Simulation summary

Calculations on HfZr2S6 (P-3m1) with MACE-MPA-0 (machine-learned potential) yield a G_Hill of 58.33 GPa, a VRH Young's modulus of 142.2 GPa, a C11 of 271.5 GPa, a C12 of 50.08 GPa, a C13 of 8.11 GPa and a C33 of 137.8 GPa.
With PBEsol, we obtain for RaAs2O6 (P-31m) a calculated min. direct gap of 3.538 eV.
As measured, BaTiO3 (Pm-3m) at ambient pressure has a band gap of 3.41 eV (thermal gap from high-temperature equilibrium conductivity (above 600 C), conductivity minimum vs PO2). With B3LYP, we obtain for cubic BaTiO3 (at 8 GPa) a calculated VBM–CBM gap of 3.65 eV.
Calculations on CsSbN2 (Fd-3m) with PBEsol yield a V/N of 22.1 Å3/atom.
With DD-r2SCANH, we obtain for ordered Sc0.25Al0.75N (R3m) a calculated VBM–CBM gap of 4.83 eV.
With MACE-MPA-0 (machine-learned potential), we obtain for ScPt2Zn (P4/mmm) a lowest zone-centre optic mode frequency (negative when imaginary) of 87.14 cm⁻¹.
Calculations on Ti4NiAl5 (P4/mmm) with vdW-DF-C09 yield a V/N of 15.2 Å3/atom.
Calculations on Co3Si2 (P4/mmm) with PBEsol yield a magnetization M of 0.46 μ_B/atom.
As measured, AgInSe2 (I-42d) has a band gap of 1.18 eV. With HSE06, we obtain for AgInSe2 (R-3m) (remark: doubtful) a calculated VBM–CBM gap of 0.26 eV.
With CHGNet 0.3.0 (machine-learned potential), we obtain for Ni4CoCu3O8 (R-3m) a V/N of 11.1 Å3/atom.
With r²SCAN, we obtain for Cs2FeSe2O6 (R-3m) (remark: without LO-TO splitting) a top zone-centre optical mode of 772 cm⁻¹.
Calculations on AgBC4N4 (P-43m) (at 1.5 GPa) with HSE06 yield an electron band mass of 2.44 m_e.
Experiment gives unstrained Mn3Si (Fm-3m) an ordered moment of 0.19 μB (single crystal, for Mn, single-crystal neutron diffraction). With HISS, we obtain for Mn3Si (Pm-3n) (fixed Mo3Si cell) a density of states N(E) averaged over approximately EF ± 0.2 eV of 0.314 states/eV per atom, a spin polarization near the Fermi level of -24.62 % and a largest atomic spin magnetic moment of 4.034 μB.
With PBEsol, we obtain for ordered Cd0.25Mg0.75Te (Pmm2) a V/N of 33.6 Å3/atom.
With r²SCAN, we obtain for Bi12HfO20 (I23) (biaxially strained by +3.6% in the (001) plane, cell otherwise fixed) an electron band mass of 0.61 m_e.
With PBEsol, we obtain for cubic KTaO3 (biaxially strained by +2% in the (110) plane, cell otherwise fixed) (remark: doubtful) a harmonic mean of the directional hole effective masses of 1.503 m_e.
With LAK, we obtain for Mg4ScAg5 (P4/mmm) a density of states N(E) averaged over approximately EF ± 0.2 eV of 0.383 states/eV per atom.
With PET-OMAD-S (machine-learned potential), we obtain for Ge3Si6C (Imm2) a G_Hill of 54.14 GPa, a VRH Young's modulus of 136.3 GPa, a νH of 0.259, a Vickers hardness HV from an empirical formula of 8.175 GPa, a longitudinal sound velocity vl (polycrystalline) of 6.828 km/s and a vt (polycrystal) of 3.893 km/s.
Experimentally, unstrained LaF3 (P-3c1) has a band gap of 9.7 eV. With PBEsol+D3, we obtain for LaF3 (P63/mmc) (uniaxial strain ∥ [0001]: +2%, transverse dimensions constant) a calculated min. direct gap of 6.107 eV.
Calculations on Ba2OsCoO6 (Fm-3m) with WC (remark: not the ground state) yield a magnetization M of 0.41 μ_B/atom.
Calculations on MgLa2FeO6 (R-3) with HSE06 yield a magnetization M of 0.20 μ_B/atom.
Calculations on Cd3Mg3S2Se4 (P3m1) (-2% uniaxial strain parallel to [11-20]) with HSE06 yield a mean transverse strain ε_trans of 0.678 %.
Calculations on Gd2B3C2 (Cmmm) (-0.75% uniaxial strain parallel to [001]) with HSE06 yield a calculated VBM–CBM gap of 0.00 eV.
Calculations on La2Pd4GaAl3 (P-4m2) (-2.4% uniaxial strain along [001]) with HSE06 (remark: doubtful) yield an energy difference ΔE with respect to the unstrained lattice of 2.777 meV/atom.